Task: estimate the HSE06 result for mercury manganese aluminum telluride (Hg4MnAl2Te8) [I-4m2].
Answer: calculated band gap 1.4 eV

Q: What does r²SCAN+rVV10 give for Th3Ni intermetallic [Cmcm]?
A: The modulus of rigidity (G) is 36 GPa and the Young modulus is 92 GPa.

Task: estimate the r²SCAN+rVV10 result for the (310) surface of InSb2Te [P4/mmm].
Answer: surface energy σ 0.5 J m-2

Task: estimate the r²SCAN+rVV10, without spin-orbit coupling, averaged at 300 K, over all directions result for GeTeS [P21/c].
Answer: ⟨m_h*⟩ 1.46 m₀

Task: estimate the r²SCAN+rVV10 result for ScZrNi2Sn2 intermetallic [R3m].
Answer: modulus of rigidity (G) 60 GPa and Young modulus 155 GPa

Task: estimate the HSE06 result for NH4PbBr3 [Pnma].
Answer: calculated minimum direct band gap 3.73 eV

Task: estimate the r²SCAN+rVV10 result for the (021) surface of In15BSb16 [Cm].
Answer: surface energy σ 0.5 J m-2

Q: What does r²SCAN+rVV10 give for Rh8Li4SbTe3 [Pm-3m]?
A: The maximum local magnetic moment is 0.41 μB, the magnetisation μ_0M is 0.17 T, the modulus of the electron spin polarization P(E_F) is 26 % and the lowest energy among non-FM spin configurations, referenced to FM is 14 meV per magnetic atom.

Task: estimate the r²SCAN result for the (113) facet of zirconium carbide (Zr5C4) [P-1].
Answer: surface energy σ 1.8 J m-2

Q: What does r²SCAN give for the (01-12) facet of strontium scandium oxide (Sr3Sc4O9) [R3] (remark: with the H2O split)?
A: The E_ads(H2O) on a metal or metalloid ion is -1.96 eV and the ΔΔE_ads(CO − H2O) at a metal/metalloid ion site is 1.58 eV.

Q: What does HSE06 give for dolomite calcium magnesium carbonate?
A: The calculated band gap is 7.2 eV.

Q: What does HSE06 give for BiOS [I4/mmm]?
A: The calculated minimum direct band gap is 1.77 eV and the calculated SOC-corrected band gap is 0.94 eV.

Task: estimate the r²SCAN result for magnesium pyrovanadate (Mg2V2O7) [P-1].
Answer: elongation ratio of the Wulff shape 1.2, equilibrium crystal shape (ECS) flatness 1.17, Wulff area ratio A_{hkl}/A_total for the dominant form 21 %, Wulff-shape surface energy Σγ_hkl A_hkl/ΣA_hkl 0.745 J m-2, formation energy of a 5-nanometer particle -2.699 eV atom⁻¹ and equilibrium morphology sphericity 0.90

Q: What does r²SCANh give for barium lead zinc oxide (Ba8PbZn15O24) [Fmm2]?
A: The formation energy from the elements is -2.0 eV atom⁻¹.

Task: estimate the r²SCAN result for scandium nitride (Sc9N5) [Cm] (non-spin-polarized).
Answer: ρ 3.67 g/cm³, cohesive energy (E_coh) 5.80 eV atom⁻¹ and density of states at the Fermi level 0.595 per eV per atom

Task: estimate the HSE06 result for indium niobium oxide (InNbO3) [I4_1md] (non-spin-polarized).
Answer: calculated band gap 0.4 eV

Q: What does r²SCAN+U give for monoclinic yttrium nickelate perovskite?
A: The modulus of rigidity (G) is 88 GPa and the Young modulus is 229 GPa.

Task: estimate the HSE06 result for wurtzite zinc telluride.
Answer: calculated band gap 2.3 eV
Experiment gives ZnTe (P63mc) a band gap of 2.3 eV (nanostructure, micro-photoluminescence of single nanowires at room temperature).

Q: What does r²SCAN give for CoPd3 intermetallic [Pm-3m]?
A: The ρ is 11.03 g/cm³, the energy above the convex hull of competing phases is 34 meV atom⁻¹ and the cohesive energy (E_coh) is 4.25 eV atom⁻¹.

Q: What does rev-vdW-DF2 give for TaSe2 [P-6m2]?
A: The net magnetization is 0.0 μ_B/atom.

Q: What does r²SCAN give for the (100) facet of perovskite calcium ruthenium trioxide?
A: The surface energy σ is 1.4 J m-2.

Q: What does r²SCAN+rVV10 give for BaBiO3 [Pm-3m]?
A: The formation energy from the elements is -2.0 eV atom⁻¹.

Task: estimate the PBEsol result for vanadium indium nitride (V2InN) [P6_3/mmc].
Answer: ρ 7.49 g/cm³, energy above the convex hull of competing phases 111 meV atom⁻¹ and density of states at the Fermi level 0.74 per eV per atom

Task: estimate the r²SCAN+D4 result for the (101) facet of VSe2I2 [C2/m].
Answer: surface energy σ 0.2 J m-2

Q: What does r²SCAN give for Y4Pb2C [I4/mmm]?
A: The volume is 27 A^3/atom.

Task: estimate the r²SCAN+rVV10 result for lithium aluminum oxide (LiAlO2) [P4_12_12].
Answer: modulus of rigidity (G) 54 GPa and Young modulus 137 GPa

Task: estimate the r²SCANh result for GeSi7 [P-43m].
Answer: formation energy from the elements 0.0 eV atom⁻¹

Task: estimate the r²SCAN result for lanthanum chromium nitride (La3Cr2N6) [I4/mmm].
Answer: maximum local magnetic moment 1.22 μB, magnetisation μ_0M 0.00 T, modulus of the electron spin polarization P(E_F) 0.00 % and lowest energy among non-FM spin configurations, referenced to FM -7 meV per magnetic atom

Q: What does r²SCAN give for the (211) surface of Nb6RhAu [Pm-3]?
A: The surface energy σ is 2.5 J m-2.

Task: estimate the r²SCAN result for hcp Ni [P63/mmc].
Answer: calculated band gap 0.0 eV
As measured, Ni (Fm-3m) has a band gap of 0 eV (a metal, no gap).

Task: estimate the r²SCAN result for LaCeNiPt intermetallic [Amm2].
Answer: elongation ratio of the Wulff shape 1.1, equilibrium crystal shape (ECS) flatness 1.06, Wulff area ratio A_{hkl}/A_total for the dominant form 39 %, Wulff-shape surface energy Σγ_hkl A_hkl/ΣA_hkl 0.871 J m-2, formation energy of a 5-nanometer particle -0.567 eV atom⁻¹ and equilibrium morphology sphericity 0.90

Q: What does the study of doping limits (r²SCAN+rVV10, against HSE06's band edges) give for calcium yttrium bismuth selenide (CaYBiSe4) [P2/m]?
A: The depth of the n-type pinning level below the bottom of the conduction band is 0.63 eV, the p-type doping limit above the VBM is 0.53 eV and the larger of the n-type and p-type doping limits is 0.63 eV.